Simulation summary

Au3TaS2Te2 [Cmm2] / HSE06@PBE / calculated smallest valence-to-conduction band gap at the same k-point 1.980 eV
Ba2ZrPbO6 [No. 123], +1% (110) biaxial strain / PBEsol / electron band mass 0.28 m0
Pt2AuAg [No. 25] / SevenNet-0 (machine-learned potential) / isotropic shear modulus μ (Hill approximation) 31.96 GPa / VRH Young's modulus 90.32 GPa / Poisson's ratio ν_H in the Hill approximation 0.413 / longitudinal wave velocity of the polycrystalline aggregate 3.534 km s⁻¹ / polycrystalline transverse sound velocity 1.359 km s⁻¹ / Debye temperature derived from elastic moduli 179.6 K
NiAl5 [No. 12] / PET-OMat-S (machine-learned potential) / K_0 99 GPa
HfMoN2 [No. 187] / PBE / lowest zone-center optical phonon frequency (negative if imaginary) 147.6 cm-1
GeSe, sheet, +1.6% uniaxial strain along a shortest lattice vector / HSE06@PBE / E_vac − E_CBM 3.26 eV
NiWO4 [P2/c] / PBEsol / mean atomic volume 10.4 Å^3/atom; vs lab value: volume = 10.65 Å³/atom (diffraction)
tetragonal PTO [No. 99] / PBE0 / calculated band-gap energy 3.60 eV
AlTaS4 [No. 187] / r2SCAN+rVV10 / electronic DOS in a window of about ±0.4 eV centered on the Fermi energy 0.627 states/eV per atom
Ba2SrHf3O9 [No. 164] / SevenNet-l3i5 (machine-learned potential) / isotropic shear modulus μ (Hill approximation) 97.06 GPa / VRH Young's modulus 242.2 GPa / elastic tensor component C11 285.8 GPa / elastic tensor component C12 92.19 GPa / elastic tensor component C13 102.2 GPa / elastic tensor component C33 274.0 GPa
WO2, sheet / SevenNet-l3i5 (machine-learned potential) (remark: without LO-TO splitting) / highest phonon wavenumber at q = 0 (without LO–TO splitting) 656 cm-1
AlBN2 [Cm], at 8 GPa / rev-vdW-DF2 / lattice parameter a 12.70 Å / length of lattice vector b 2.684 Å / cell parameter along the c axis 7.475 Å / ρ 2.949 g/cm^3 / mean distance to the closest neighbouring atom 1.563 Å / min. B–1NN distance 1.446 Å
La4B2N5 [No. 12] / PBE / calculated band-gap energy 0.00 eV
Co2Pt5RuSi8 [Cm] / MACE-MPA-0 (machine-learned potential) / mean atomic volume 14.3 Å^3/atom
Cd3Ga2O6 [No. 160], +3% axial strain in the [11-20] direction / PBE / strain energy 0.960 meV/atom / uniaxial stress σ (positive in tension) 0.709 GPa
TiRu2NbO8 [No. 65] / r2SCAN / electronic DOS in a window of about ±0.4 eV centered on the Fermi energy 0.356 states/eV per atom / spin polarization ratio near the Fermi energy -68.85 %
Rb2CuVO4 [Cmc21] / PBE+U / mean atomic volume 18.4 Å^3/atom
InAl2 [No. 164] / PET-OMAD-S (machine-learned potential) (remark: without LO-TO splitting) / highest phonon wavenumber at q = 0 (without LO–TO splitting) 323 cm-1
γ-germanium telluride [No. 62] / rev-vdW-DF2 / E − E_rocksalt -0.04 meV/atom
Sc4InN5 [No. 166], +2% (0001) biaxial strain / LDA / harmonic mean of the directional hole effective masses 0.578 m0 / mean biaxial stress (tension positive) 9.247 GPa
PbBr2 (lead(II) bromide), two-dimensional structure / PBE0@PBE / VBM depth below vacuum 7.90 eV
Mg7CuO8 [No. 10] / r2SCAN+rVV10 / total magnetic moment per atom 0.06 μ_B/atom
La2ScTaO7 [No. 65] / r2SCAN (remark: doubtful: it includes the strain energy of another functional's geometry) / enthalpy of formation -3.48 eV atom⁻¹
NaCl-type cerium monoxide / PBE+SOC / mean Fermi speed 1.585 10⁵ m/s
IrCu [No. 221] / BLYP (remark: doubtful: it includes the strain energy of another functional's geometry) / enthalpy of formation 0.33 eV atom⁻¹
IrCoSi2 [No. 4], +1.2% (001) biaxial strain / PBEsol / mean atomic volume 12.2 Å^3/atom
InGaSe2, sheet / TPSS (remark: doubtful) / VBM depth below vacuum 5.88 eV
Er6Co2Ga [Immm] / PBE / lattice parameter a 9.148 Å / length of lattice vector b 9.429 Å / cell parameter along the c axis 9.755 Å
TiVO4 [No. 30] / PBEsol / mean atomic volume 9.9 Å^3/atom
CoPd2NiGe4 [No. 6], at 9 gigapascals / r2SCAN / electronic DOS in a window of about ±0.2 eV centered on the Fermi energy 0.267 states/eV per atom
HfZr3O8 [No. 121], -1.5% (110) biaxial strain / PBEsol / mean atomic volume 10.9 Å^3/atom
Na2CoMnF7 [No. 74] / r2SCAN / maximum atom-resolved spin moment 3.820 μ_B